* AlAsGaN in P3m1, no. 156, neutral vacant arsenic site (next to 3 Al and 1 Ga), relative to the pure elements, supercell of 32 atoms: PBE formation energy 1.1 eV
* Mo4SSe7 in P3m1, neutral Se-on-Mo antisite (site 4 of 4), 36-atom cell, from the pure elements: rev-vdW-DF2 formation energy 5.1 eV
* C$_{2}$K$_{2}$Pt(11$\bar{2}$0) in P$\bar{3}$m1, no. 164, t$_{film}$ = 5.1 Å: HSE06@PBE computed band gap 1.4 eV
* 4H-S$_{2}$Sn in P6$_{3}$mc, no. 186, sheet, thickness of 2 layers: r2SCAN+D3(BJ) computed E$_{g}$^dir 1.987 eV; vs experimental value: bulk S2Sn (CdI2 type (C6), P-3m1): smallest direct gap 2.88 eV (direct transition, optical absorption)
* zinc-blende BN(110), t$_{film}$ = 7.7 Å: PBEsol (remark: doubtful: it includes the strain energy of another functional's geometry) surface energy 3.1 J m⁻²
* BiF$_{2}$N$_{2}$Sb in C2/c, no. 15: LDA (remark: doubtful) m$_{h}$* (harmonic average over directions) 0.733 m₀
* ordered W$_{0.5}$Mo$_{0.5}$Se$_{2}$ in Pmmn, no. 59, substitutional bismuth on the selenium site (next to 2 Mo and 1 W), doped with 6.25% bismuth: r2SCANh (remark: doubtful: the k-mesh, or the interpolation on it, may be too coarse) computed largest eigenvalue gap in the neighborhood of the Fermi level 1.074 eV, cell spin magnetic moment 0.004 μB, maximum atom-resolved spin moment 0.006 μB; vs experimental value: W0.5Mo0.5Se2 (monolayer, P63/mmc): optical gap 1.65 eV (monolayer, 12 K, photoluminescence)
* CuY(110) in Pm$\bar{3}$m, no. 221, t$_{film}$ = 9.7 Å: PBE density of states within about 0.2 eV of the Fermi energy 0.827 states/eV per atom
* Al$_{2}$In$_{4}$P$_{3}$Sb$_{3}$ in P3m1, no. 156, neutral vacant phosphorus site (site 2 of 3), calculated in a cell of 36 atoms: vdW-DF-C09 computed HOMO-LUMO energy gap ΔE$_{HL}$ 0.000 eV
* Ba2HfZrO6 in P4/mmm, Cl substituting for O (next to 2 Zr), 1 in 18: PBEsol computed largest eigenvalue gap in the neighborhood of the Fermi level 3.059 eV, computed HOMO-LUMO energy gap ΔE$_{HL}$ 0.000 eV
* ordered Ba$_{0.5}$Sr$_{0.5}$Hf$_{0.5}$Zr$_{0.5}$O$_{3}$ in I$\bar{4}$, no. 82: MACE-MPA-0+D3(BJ) (machine-learned potential) (remark: doubtful: the cell and its end members may not have kept one structure) alloy formation enthalpy from the I$\bar{4}$2m parent compounds BaSrHf$_{2}$O$_{6}$ and BaSrZr$_{2}$O$_{6}$ 0.881 meV/atom
* GeSi2 in C2/m, (100) surface, 5.8 Å film, hydrogen-capped: PBEsol nucleus-to-nucleus film thickness excluding hydrogen atoms 3.821 angstrom, minimum pair distance r$_{min}$ (H atoms omitted) 2.344 angstrom
* ordered Rb$_{0.5}$K$_{0.5}$Cl(11$\bar{2}$0) in R$\bar{3}$m, no. 166, t$_{film}$ = 9.0 Å: PBE+D3(BJ) (remark: doubtful: it includes the strain energy of another functional's geometry) surface energy 0.3 J m⁻²
* 1T-PtSe$_{2}$ in P$\bar{3}$m1, no. 164, sheet, thickness of 3 layers: r2SCAN+rVV10 electron work function 4.8 eV
* LaNi2Ge2 in I4/mmm: PBEsol cell volume per atom 17 Å3/atom
* N$_{2}$SnSr(100) in P4/nmm, no. 129, t$_{film}$ = 4.0 Å: HSE03 E$_{vac}$ − E$_{CBM}$ 2.8 eV